DFT results

Q: What does r2SCAN+rVV10 give for aluminum oxyhydroxide (R3m, no. 160)?
A: The phonon frequency with the largest IR intensity is 2430 cm-1, the IR intensity of the strongest mode is 4159 km/mol per formula unit, the volume-normalized sum of all IR mode intensities is 211.77 km/mol per Å³, the strength of the most intense infrared absorption line normalised to the summed strength of all lines is 63 % and the frequency of the highest optical mode at q = 0 neglecting LO–TO splitting is 2430 cm-1.
When AlO(OH) (boehmite, orthorhombic, Cmc21) is measured, the highest zone-centre phonon is 3290 cm⁻¹ (powder, 300 K, FTIR).

Task: estimate the r2SCAN result for Li2InSn2 (I4/mmm).
Answer: flat-surface solar absorptance 14 %, −ε1/ε2 at 300 nm 1.78, optical reflectivity at a wavelength of 300 nm 71 % and daylight transmittance at a film thickness of 10 nm 23 %